Formula & Symmetry & Case & Theory & Remark & Result & experimental value \\
\hline
HgZn2S2Se (11-20) surface & R3m, rhombohedral & 3.9 Å thick layer & HSE06 hybrid DFT & - & calculated smallest valence-to-conduction band gap at the same k-point 3.243 eV & - \\
Cd4ZnS4Se & Imm2 & (010) surface, 4.1 Å film & vdW-DF-C09 & - & calculated smallest valence-to-conduction band gap at the same k-point 2.265 eV & - \\
AsNbO4 & P-1, triclinic & - & MS-B86bl & - & calculated smallest valence-to-conduction band gap at the same k-point 3.203 eV & - \\
SnGeSSe & Pmmn & (100) surface, 8.0 Å film & GGA-PBEsol & - & calculated smallest valence-to-conduction band gap at the same k-point 0.795 eV & - \\
NaHgSe (010) surface & C2/m, monoclinic & 5.4 Å thick layer & GW (G₀W₀@r²SCAN) & - & calculated smallest valence-to-conduction band gap at the same k-point 4.112 eV & - \\
SbAsTe3 & Pnma, orthorhombic & - & HSE06+D3 & - & calculated smallest valence-to-conduction band gap at the same k-point 0.877 eV & - \\
B2PSb & R3m, rhombohedral & - & GGA-PBEsol & - & calculated smallest valence-to-conduction band gap at the same k-point 1.027 eV & - \\
Mg6S5Se & C2/m & (010) surface, 5.5 Å film & HSE06 hybrid DFT & - & calculated smallest valence-to-conduction band gap at the same k-point 1.555 eV & - \\
BaCuAs (110) surface & I4_1md, tetragonal & 6.2 Å thick layer & HSE06 hybrid DFT & - & calculated smallest valence-to-conduction band gap at the same k-point 1.271 eV & - \\
Na4TlI5 (001) surface & Immm, orthorhombic & 11.5 Å thick layer & HSEsol & - & calculated smallest valence-to-conduction band gap at the same k-point 3.595 eV & - \\
Zr3SSe5 & P31m, trigonal & nanosheet, 2L & HSE06+D3 & - & calculated smallest valence-to-conduction band gap at the same k-point 1.957 eV & - \\
Zn2GaPN4 & I-4, tetragonal & - & GGA-PBEsol & - & calculated smallest valence-to-conduction band gap at the same k-point 2.917 eV & - \\
B4PAs2Sb & R3m, rhombohedral & - & HISS+SOC & - & calculated smallest valence-to-conduction band gap at the same k-point 2.686 eV; directionally averaged hole effective mass (harmonic mean) 0.282 m_e & - \\
LaBiO2Te (100) surface & I4mm, tetragonal & 6.1 Å thick layer & BEEF-vdW & - & calculated smallest valence-to-conduction band gap at the same k-point 0.223 eV & - \\
Ca2MgO3 (001) surface & Immm, orthorhombic & 9.8 Å thick layer & GW (G₀W₀@PBEsol) & doubtful & calculated smallest valence-to-conduction band gap at the same k-point 3.758 eV & - \\
ordered MgS0.2Te0.8 (100) surface & I-4m2, tetragonal & 4.5 Å thick layer & HSEsol & doubtful: the cells may differ in a second way, such as a distortion that only some of them made, so their differences needn't come from the stated change & calculated smallest valence-to-conduction band gap at the same k-point 3.096 eV & - \\
Cs2ZnSnTe4 (100) surface & I-42m, tetragonal & 4.5 Å thick layer & r²SCAN+SOC & - & calculated smallest valence-to-conduction band gap at the same k-point 1.764 eV & - \\
Ga3PAs2 & Cmc2_1, orthorhombic & - & HSE06 hybrid DFT & - & calculated smallest valence-to-conduction band gap at the same k-point 1.535 eV & - \\
W4MoS6Te4 & Cm & sheet, 1 layer & HSE06+D3(BJ) & - & calculated smallest valence-to-conduction band gap at the same k-point 1.852 eV; directionally averaged hole effective mass (harmonic mean) 0.482 m_e & - \\
CdSnO3 & P21/m & (010) surface, 8.1 Å film & HSE06 hybrid DFT & - & calculated smallest valence-to-conduction band gap at the same k-point 2.281 eV & bulk CdSnO3 (Pnma): band gap = 3.0 eV (powder) \\
AlBN2 (100) surface & P-4m2, tetragonal & 12.6 Å thick layer & HSE06 hybrid DFT & - & calculated smallest valence-to-conduction band gap at the same k-point 3.826 eV & - \\
YInGaN3 (100) surface & P2_1, monoclinic & 10.6 Å thick layer & r²SCAN+SOC & - & calculated smallest valence-to-conduction band gap at the same k-point 1.846 eV & - \\
Cd3HgS2Te2 (11-20) surface & P3m1, trigonal & 10.9 Å thick layer & BEEF-vdW & - & calculated smallest valence-to-conduction band gap at the same k-point 1.012 eV & - \\
Mg2CdZnO4 & P3m1, trigonal & - & HSEsol & - & calculated smallest valence-to-conduction band gap at the same k-point 2.165 eV & - \\